First-principles data

r2SCAN+D3(BJ) predicts that AlAsSe3 (space group C2/m) has a bulk modulus B of 22 GPa. r2SCAN gives VW2S4 (space group C2/m) a DOS near EF (about ±0.4 eV) of 0.317 states/eV per atom, a spin polarisation near the Fermi level of 23.16 %, a maximum phonon frequency at Γ (simulation cell) of 408.6 cm-1 and a maximum site-projected spin moment of 2.360 Bohr magnetons. SevenNet-l3i5 (machine-learned potential) gives Ag2MnSnSe4 (space group I-42m) an elastic constant C44 of 15.93 GPa, a νH of 0.388, a longitudinal acoustic velocity (polycrystalline average) of 3.322 km/s, a S-wave velocity of the polycrystalline material of 1.422 km/s and a Debye characteristic temperature from elastic data of 158.1 K. PET-OMat-S (machine-learned potential) predicts that Sr4Pt (space group P2/m) has a GH of 7.97 GPa, a Hill-averaged Young's modulus of 20.19 GPa, a νH of 0.267, a longitudinal acoustic velocity (polycrystalline average) of 2.527 km/s, a S-wave velocity of the polycrystalline material of 1.425 km/s and a Debye characteristic temperature from elastic data of 131.6 K. r2SCAN+SOC predicts that Nb5V (space group C2/m) has an atomic volume of 17.3 Å3/atom. PET-OMat-S (machine-learned potential) gives ScInAl2N4 (space group C2/m) a bulk modulus B of 199 GPa. DSH gives CaMgTi2O6 (space group R3) a calculated electronic band gap of 6.50 eV. HSE06 predicts that CrGe2 (space group P6222) (remark: without LO-TO splitting) has a highest phonon wavenumber at q = 0 (without LO–TO splitting) of 314 cm-1. PBEsol predicts that damiaoite (PtIn2) (ε_[110] = +2.25%, uniaxial) has an atomic volume of 21.7 Å3/atom. As measured, unstrained PtIn2 (Fm-3m) has a volume of 21.37 Å³/atom (diffraction). BEEF-vdW gives Pb4Zn2Se5Te (space group P-3m1) a formation energy of -0.47 eV atom⁻¹. DSH gives CuAlS2 (space group P63/mmc) a calculated electronic band gap of 2.97 eV. Experiment gives CuAlS2 (chalcopyrite, I-42d) a band gap of 3.5 eV (298 K). r2SCAN gives Au2Ag3 (space group Immm) a lowest Γ-point phonon frequency excluding acoustic modes (imaginary reported as negative) of 47.15 cm-1. MACE-MPA-0 (machine-learned potential) predicts that MgHg2Zn2Se5 (space group I-4m2) has a bulk modulus B of 46 GPa. r2SCAN gives AgGaSe2O8 (space group C2/m) (under biaxial strain of -2% in the (001) plane) a unit-cell parameter a of 7.982 Å, a b-axis lattice constant of 5.294 Å, a lattice constant c of 7.388 Å, a density ρ of 4.940 g/cm³, an avg. NN distance rNN of 1.730 Å and a minimum first-shell distance around Se of 1.610 Å. PBEsol predicts that V2S3Te (space group P3m1) (on the lattice of Ge2S3Te) has a DOS near EF (about ±0.2 eV) of 0.620 states/eV per atom, a spin polarisation near the Fermi level of 75.20 % and a maximum site-projected spin moment of 1.414 Bohr magnetons. PET-OMat-S (machine-learned potential) predicts that LaIrSi3 (space group I4mm) has a formation energy of -0.86 eV atom⁻¹.